1. pyrochlore Sc2Si2O7 (space group Fd-3m), -3% biaxial strain in the (111) plane: r2SCAN volume 8.8 Å³ per atom [measured: unstrained Sc2Si2O7 (C2/m): volume 11.47 Å³/atom (diffraction)]
2. hexagonal Sn1 Ti2 (space group P6_3/mmc, hexagonal), under 12 GPa: HSE06 (remark: without LO-TO splitting) top optical phonon 333 cm⁻¹